Simulation summary

| Formula | Symmetry | System | Functional | Remark | Result | lab value |
|---|---|---|---|---|---|---|
| cubic ordered CdSe0.75S0.25 | P-43m | - | r2SCAN | - | elastic Debye temperature 190.7 K | - |
| cubic Ca6BiSiN2 | Fm-3m | neutral vacancy on the Ca sublattice (VCa), 40-atom cell, from the pure elements | SevenNet-0 (machine-learned potential) | - | formation energy 2.97 eV | - |
| triclinic AlInPO5 | P1 | - | r2SCAN | - | mean electron effective mass 1.10 electron masses | - |
| α-CV2 | - | (010) facet, 8.5 Å film | PBEsol | - | surface energy 3.72 J/m² | - |
| MgZnO2 | R3m | (11-20) surface, 6.5 Å film | PBEsol | doubtful: it includes the strain energy of another functional's geometry | surface energy 1.38 J/m² | - |
| AlCl3 | C2/m | sheet, 1 layer | LDA | - | ionization potential 7.74 eV | - |
| cubic Li | Fm-3m | - | r2SCAN | - | density of states within about 0.2 eV of the Fermi level 0.452 states/eV per atom; mean Fermi velocity 8.750 10⁵ m/s | - |
| rhombohedral Na2Li4InSb | R-3m | (10-10) facet, 5.6 Å film | PBE | - | work function 2.42 eV | - |
| orthorhombic NaLiH4N2 | Fdd2 | (010) facet, 10.5 Å film | HSEsol | - | computed smallest direct gap 3.572 eV | - |
| monoclinic SnPtS2Se2 | C2/m | atomically thin sheet, 2 layers | r2SCAN+rVV10 | - | ionization potential 5.99 eV | - |
| monoclinic ordered Cd0.25Zn0.75O | Cm | - | PBE | - | hole mass (harmonic mean over directions) 0.319 m_e | - |
| B1 RbH | - | (110) facet, 12.6 Å film | r2SCAN+rVV10 | doubtful: it includes the strain energy of another functional's geometry | surface energy 0.34 J/m² | - |
| cubic KIn3 | Fm-3m | - | PBE | doubtful | density of states within about 0.2 eV of the Fermi level 0.202 states/eV per atom; mean Fermi velocity 7.209 10⁵ m/s | - |
| trigonal HfSSe | P-3m1 | - | PBE0 | - | computed widest gap near the Fermi level 1.926 eV; computed gap between filled and empty levels 1.926 eV | - |
| tetragonal AgAuSn | I4mm | - | PBEsol | - | formation energy -0.09 eV per atom | - |
| monoclinic WMoS2Te2 | Cm | atomically thin sheet, 1 layer | r2SCAN+D3(BJ) | - | formation energy -0.44 eV per atom | - |
| tetragonal GeSc2Te4 | I-4m2 | - | PBE | - | lattice constant a 5.922 Å; lattice constant c 11.74 Å | - |
| ordered GeS0.5Se0.5 | - | Bi on the Ge site (BiGe) (next to 2 S and 1 Se) in a sheet, 1 in 16 | PBE | - | computed widest gap near the Fermi level 0.856 eV; computed gap between filled and empty levels 0.000 eV | - |
| tetragonal FeCoTe2 | P-4m2 | - | LDA | without LO-TO splitting | highest zone-center phonon frequency 309 cm⁻¹ | - |
| tetragonal ordered InP0.5As0.5 | I-42d | (110) facet, 6.3 Å film | PBE+D3(BJ) | - | ionization potential 4.97 eV | - |
| trigonal In2AlP3 | P3m1 | (11-20) facet, 8.2 Å film | vdW-DF-cx | - | ionization potential 5.51 eV | - |
| rhombohedral ReSTe | R3m | atomically thin sheet, 1 layer | LDA (VWN) | - | density of states within about 0.2 eV of the Fermi level 0.738 states/eV per atom | - |
| hexagonal NbMoSe2Te2 | P-6m2 | Bi on the Te site (BiTe), 1 in 8 | PBE+D3(BJ) | - | substitution energy 0.52 eV | - |
| alpha-alane (AlH3) | - | (11-20) facet, 6.7 Å film | HSE06@PBE | - | computed band gap 3.34 eV | bulk AlH3 (R-3c): optical gap = 3.72 eV (powder, UV-vis diffuse reflectance absorption edge) |
| WS2 | P63/mmc | sheet, 4 layers | HSE06@PBE | - | ionization potential 5.27 eV | WS2 (R3m): ionisation energy = 5.74 eV (film, 1 layer) |
| trigonal Zr2TaC3 | P-3m1 | neutral vacancy on the C sublattice (VC) (next to 3 Ta and 3 Zr), 24-atom cell | PBEsol | - | density of states within about 0.4 eV of the Fermi level 0.262 states/eV per atom | - |
| SiO2 | C2 | Al substituting for Si (site 2 of 3), 1 in 8 | PBE | - | net spin moment of the cell 1 μB; largest spin moment on one atom 0.118 μB | - |
| Sc4AlInN6 | C2/m | - | LDA | - | computed band gap 0.84 eV | - |
| tetragonal PbSnTe2 | P4/mmm | (110) facet, 12.7 Å film | PBEsol | - | ionization potential 4.22 eV | - |
| rhombohedral GeSb2Se2Te2 | R3m | atomically thin sheet, 1 layer | HSEsol | doubtful | computed band gap 0.27 eV | - |
| In4SeS3 | Pm | - | PET-MAD-S 1.6+D3(BJ) (machine-learned potential) | - | shear modulus (Hill average) 21.14 GPa; Young's modulus (Hill average) 52.52 GPa; highest zone-centre vibration of the computed cell 326.1 cm⁻¹; energy of mixing from InS and InSe in the Pnnm structure 4.540 meV/atom; Poisson's ratio (Hill average) 0.242; longitudinal speed of sound in a polycrystal 3.402 km/s | - |
| SnPtS3Se | Ima2 | neutral Se-on-S antisite (next to 2 Pt and 1 Sn), 24-atom cell, from the pure elements | PBEsol | - | formation energy 0.12 eV | - |